Calculated properties

r²SCAN predicts that Nb<sub>8</sub>SnAu<sub>3</sub>C<sub>4</sub> (Imm2) has a volume of 15.2 Å^3/atom.
Experimentally, Ca2BiAsO6 (Cmc21) has a volume of 14.75 Å³/atom (diffraction). MACE-MPA-0+D3(BJ) (machine-learned potential) predicts that Ca<sub>2</sub>BiAsO<sub>6</sub> (Cmc2<sub>1</sub>) has a volume of 14.8 Å^3/atom.
r²SCAN predicts that La<sub>2</sub>NiAl<sub>4</sub>Ge<sub>2</sub> (I4/mmm) has a volume of 20.2 Å^3/atom.
PBEsol predicts that ScSeS (P-1) has a volume of 20.4 Å^3/atom.
PET-MAD-S 1.6 (machine-learned potential) predicts that PdPtCu<sub>2</sub>O<sub>4</sub> (P2/m) has a volume of 11.2 Å^3/atom.
PET-MAD-S 1.6 (machine-learned potential) gives LiSiGeAs3 (Cc) a volume of 22.3 Å^3/atom.
PBEsol predicts that W<sub>2</sub>Co<sub>3</sub>Ni<sub>3</sub> (R32) has a volume of 11.5 Å^3/atom.
In the lab, CuI (F-43m) shows a volume of 27.74 Å³/atom (diffraction). SevenNet-0 (machine-learned potential) predicts that γ-CuI (F-43m) has a volume of 27.7 Å^3/atom.
PET-OMat-S (machine-learned potential) predicts that Cu<sub>2</sub>Sn<sub>3</sub>Pb (Pn-3m) has a volume of 23.5 Å^3/atom.
In the lab, Co2V2O7 (P21/c) shows a volume of 11.71 Å³/atom (diffraction). MACE-MPA-0 (machine-learned potential) gives Co<sub>2</sub>V<sub>2</sub>O<sub>7</sub> (C2/m) a volume of 12.7 Å^3/atom.
r²SCAN predicts that Rh3Ag4 (I4/mmm) has a volume of 15.7 Å^3/atom.
PBEsol predicts that MnCo5Ni4 (Pmmm) (remark: doubtful) has a volume of 10.3 Å^3/atom.
As measured, BaSnO3 (Pm-3m) has a volume of 13.87 Å³/atom (diffraction). CHGNet 0.3.0 (machine-learned potential) gives cubic BaSnO<sub>3</sub> a volume of 14.7 Å^3/atom.
MACE-MPA-0+D3(BJ) (machine-learned potential) predicts that Ti<sub>2</sub>FeRuAl<sub>4</sub> (P-4m2) has a volume of 13.8 Å^3/atom.
PBEsol predicts that BeCdHg<sub>2</sub>Te<sub>4</sub> (I-4) has a volume of 30.8 Å^3/atom.
SevenNet-0 (machine-learned potential) gives Ba<sub>2</sub>MgF<sub>6</sub> (P-3m1) a volume of 15.0 Å^3/atom.
rev-vdW-DF2 gives CaPbMoO5 (Imm2) a volume of 17.9 Å^3/atom.
r²SCAN gives YbCr<sub>2</sub>Si<sub>2</sub> (I4/mmm) a volume of 15.6 Å^3/atom.
PBEsol predicts that MgRu<sub>2</sub>Ge<sub>2</sub> (I4/mmm) has a volume of 16.8 Å^3/atom.
r²SCAN predicts that Nb<sub>12</sub>CuPb<sub>3</sub> (Fm-3) has a volume of 18.6 Å^3/atom.
LDA predicts that Sr<sub>2</sub>AgZn (P4/mmm) has a volume of 26.6 Å^3/atom.
r2SCAN+D3(BJ) predicts that NbSn2S4Se2 (C2/m) has a volume of 23.4 Å^3/atom.
r²SCAN predicts that MgGa<sub>2</sub>SnAs<sub>4</sub> (I-42m) has a volume of 25.1 Å^3/atom.
Stillinger-Weber (force field) gives CdHg<sub>4</sub>Se<sub>3</sub>STe (C222<sub>1</sub>) a volume of 28.4 Å^3/atom.